First-principles data

compound	symmetry	case	experiment	theory	cell volume per atom [Å³ per atom]
Al3Ni2	Immm	under biaxial strain of -1% in the (100) plane	-	BEEF-vdW	13
Al3As2P	I-4m2	-	-	PBEsol	22
Ba2CuZn	R3m	-	-	HSE06	39
AlHO3Sr2	I4mm	-	-	r2SCAN+rVV10	13
BaCu2GeSe4	I222	under biaxial strain of -0.75% in the (001) plane	-	PBEsol	25
CuOSeY	P4/nmm	at a pressure of 7.5 GPa	-	N12	15
Pt6SiGe	I-42m	-	-	PBEsol	15
rhombohedral BaBiO3	R-3	-1.6% uniaxial strain along [0001]	unstrained BaBiO3 (R-3): volume = 16.58 Å³/atom (diffraction)	PET-OMat-S (machine-learned potential)	17
Ta5Nb	P4/mmm	-	-	HSE12+SOC	18
NaAgF6	R-3	+2% uniaxial strain along [1-100]	-	LDA	12
Ga3AlBN5	R3m	-	-	r2SCAN	10
In2Al5As4Bi3	R3m	+0.8% uniaxial strain along [1-100]	-	PBEsol	28
Cs2AgInCl6 double perovskite	Fm-3m	-	volume = 28.68 Å³/atom (213 K, diffraction)	HSE06	30
MgPdSrZn	R3m	-	-	MACE-MPA-0 (machine-learned potential)	25
Ba4PBr5	Immm	-	-	PBEsol	38
CuF4Mg	P2_1/c	-	-	HSE06	11